compound; space group; system; theory; V/N [Å^3/atom]; experiment
tetragonal potassium iron(II) fluoride; P4/mmm; -; r²SCAN; 13.7; KFeF3 (Pm-3m): volume 13.98 Å³/atom (diffraction)
NaPbI3; Pm-3m; -; PET-OMat-S (machine-learned potential); 50.9; -
orthorhombic TiMoSe4; Pmma; -; PBE+D3(BJ); 20.2; -
orthorhombic TbCo2Ni3; Cmmm; -2% biaxial strain in the (100) plane; PBEsol; 12.7; -